Computed values

## LiClO3(0 0 1) surface (C2/m)
band alignment in G0W0 (on r2SCAN's bands) results
G0W0 ionization potential: 9.23 eV
electron affinity χ of the lowest-energy surface from G_0W_0: -0.40 eV

## 1.12-µm-thick Al2Ga2As3Sb layer doped at 1 × 10¹⁵ cm⁻³
PBEsol results
mixing energy relative to the binary end members: 46.5 meV per atom

## Ba3Ag4S5 (P-1), element: Ag, temperature: 600, vacancies: 0
PET-MAD corrected by r2SCAN+rVV10, by classical dynamics results
log D_tr (or upper bound) for Ag in the ideal lattice at T = 600 K: -5.10 log₁₀ of cm²/s
log σ_ion (or upper bound) for Ag in the ideal lattice from DFT-corrected MLIP MD at T = 600 K: -0.28 S/cm
Arrhenius activation energy of silver diffusivity in the pristine bulk crystal from MD simulations using a DFT-corrected machine-learning potential: 0.13 eV

## carbon in −1.5%-strained Al35Ga10In3N48
Our DFT code (r2SCAN, Freysoldt) results
ε(+/−) depth: 0.516 eV
defect correlation energy U: -0.180 eV
optical ionisation energy: 2.02 eV

## Ge, doped with 10^19.95 cm⁻³ Al, grown at 850 °C with 10^−1.5 bar of hydrogen, annealed at 650 °C
VASP (PBEsol with hybrid band edges) results
log10 of the hole concentration in cm⁻³: 19.95
acceptor ionization energy E_A: 0.00694 eV
log₁₀(compensating charge density/cm⁻³): 13.11
log10 of the solubility limit in cm⁻³: 20.41
dopant supersaturation: -0.277 eV

## MgF2 (P-31m)
r²SCAN results
magnetization M: 0.00 μB per atom

## LiRuGe (R-3m)
r²SCAN results
remark: the magnetic order is undecided
magnetization M: 0.00 μB per atom

## ZrP2(2 1 0) surface (Pnma)
r²SCAN results
γ_surf: 1.14 J m-2

## 3-fold coordinated nitrogen atom in a 6 nm HfO2 dielectric with a 1.5 nm SiO2 underlayer
PBEsol results
equivalent SiO₂ thickness: 2.86 nm

## PbICl (P4/nmm)
r2SCAN+rVV10 results
formation energy per atom: -1.09 eV atom⁻¹

## K2Cu9S6 (Cm), element: Cu, temperature: 600, vacancies: 0
PET-MAD, by classical dynamics results
E_a for Cu diffusion (perfect crystal, uMLIP-MD): 0.15 eV

## KNaMoO4 (Fdd2)
PBEsol results
formation energy per atom: -2.10 eV atom⁻¹

## Tb2MgNi2 (P4/mbm)
r²SCAN results
remark: 4f moments left out
magnetization M: 0.00 μB per atom

## CaH2S2 (P-3m1)
r²SCAN results
magnetization M: 0.00 μB per atom

## Na2Pd2Ag(1 0 1) surface (Immm)
r²SCAN results
γ_surf: 0.62 J m-2

## La2TeI2 (R-3m)
rev-vdW-DF2 results
theoretical density: 5.73 g cm⁻³
decomposition energy (negative if stable): -1 meV per atom
N(E_F): 0.56 per eV per atom

## PbHfF8 (P4/mmm)
r2SCAN+rVV10 results
formation energy per atom: -3.01 eV atom⁻¹

## CoSn-type RhPb
PBE results
theoretical density: 11.94 g cm⁻³
decomposition energy (negative if stable): -10 meV per atom
atomisation energy per atom: 4.40 eV atom⁻¹
N(E_F): 0.36 per eV per atom

## TbAl3 (Pm-3m)
r²SCAN results
remark: 4f moments left out
magnetization M: 0.00 μB per atom

## 3C-SiC:OV⁰ [cap: 3 × Sn, strain (%): (+0.8, +0.8, −1.5)]
r2SCAN with broken-symmetry determinants results
singlet–triplet gap (E_S − E_T): 0.17 eV

## Hf-doped Ni Σ5(310) grain boundary
Our DFT code (PBE) results
work of separation: 4.41 J m-2
mean solute segregation energy: -1.76 eV per solute
GB embrittlement potency: -1.06 eV per solute
segregation energy of the least favorably bound solute: -1.76 eV

## CsNa2BO3 (Pmmn)
HSE06 results
calculated energy gap: 5.20 eV

## LiAc4AsTe4 (R-3m)
r²SCAN results
theoretical density: 7.04 g cm⁻³
atomisation energy per atom: 4.49 eV atom⁻¹
N(E_F): 0.33 per eV per atom

## NaCl-type ZrAs
r2SCAN+rVV10 results
cell volume per atom: 20.2 Å³ per atom
experiment: ZrAs (P63/mmc): volume 20.16 Å³/atom (diffraction)

## Pd(111) (T = 50 °C)
VASP (RPBE) results
energy change of the most favourable swap with the second atomic layer: 0.00 eV
adsorption energy (ΔE_ads) for CO: -1.68 eV
metal–CO stretching frequency for on-top CO: 443 cm⁻¹
C–O stretching wavenumber of CO adsorbed at a top site: 2065 cm⁻¹

## AcPaO4(10-14) surface (R-3m)
r2SCAN+rVV10 results
ionisation energy: 5.34 eV

## AlN: AlN with 1 Ge added, and 1 Al and 2 N removed, in charge state −1, structure 0c6dc0
r²SCAN results
E_rel (start = 0): -1.67 eV

## ZnO doped to 10^17 cm⁻³ with lithium, grown at 1300 °C in 10^0 bar of hydrogen with the anion chemical potential a fraction 0.95 of the way from the anion-poor to the anion-rich limit, and subsequently annealed at 950 °C
Our DFT code (r2SCAN) results
remark: hydrogen from H2 or its compound with the anion, whichever gives it the lower chemical potential
Fermi level at room temperature: 0.205 eV
log10 of the solubility limit in cm⁻³: 21.27
dopant supersaturation: -1.94 eV

## Na4Mg3Sb2O10 (P1)
r²SCAN results
cell volume per atom: 11.6 Å³ per atom

## Ac2RhSiAs (P4/nmm)
r²SCAN results
theoretical density: 7.91 g cm⁻³
decomposition energy (negative if stable): 120 meV per atom
atomisation energy per atom: 5.21 eV atom⁻¹
N(E_F): 0.63 per eV per atom

## BiRhTe (P2_13)
r²SCAN results
cell volume per atom: 23.6 Å³ per atom

## NiRhIr2 (P4/nmm)
r²SCAN results
calculated energy gap: 0.00 eV